CuSe (space group P4/nmm) by rev-vdW-DF2 => mean atomic volume 18.9 Å³/atom; vs experiment: CuSe (P63/mmc): volume 19.31 Å³/atom (diffraction)
Cs2MnS2 (space group Ibam), -1% strain applied along the [001] axis by PET-OMat-S+D3(BJ) (machine-learned potential) => mean atomic volume 32.1 Å³/atom; vs experiment: unstrained Cs2MnS2 (Ibam): volume 33.54 Å³/atom (diffraction)
SnGeSi4 (space group P3m1) by GFN1-xTB (tight binding) => lowest zone-centre optic mode frequency (negative when imaginary) 42.37 cm-1
Nb3S4Se2, sheet by DFT (PBE) => DOS within ~0.2 eV of EF 0.764 states/eV per atom
ScAgZr2O6 (space group I-42m) by DFT (PBEsol) => E_form -2.81 eV per atom
Sb2Se2Te, sheet, +2.25% uniaxial strain in its plane, at right angles to a shortest lattice vector, other dimensions held by r²SCAN+D4 => harmonic average of the effective mass of holes over crystal directions 0.695 m₀
BaCaNb2O6 (space group Fm-3m) by DFT (r2SCAN) => Poisson's ratio from the Hill-averaged bulk and shear moduli 0.300, polycrystalline P-wave velocity 7.293 km/s, transverse sound velocity vt of the polycrystalline aggregate 3.895 km/s, Debye temperature from elastic constants 546.7 K
Al4C2Ge (space group R3m), pressurized to 6 GPa by PET-OMAD-S (machine-learned potential) => mean atomic volume 13.4 Å³/atom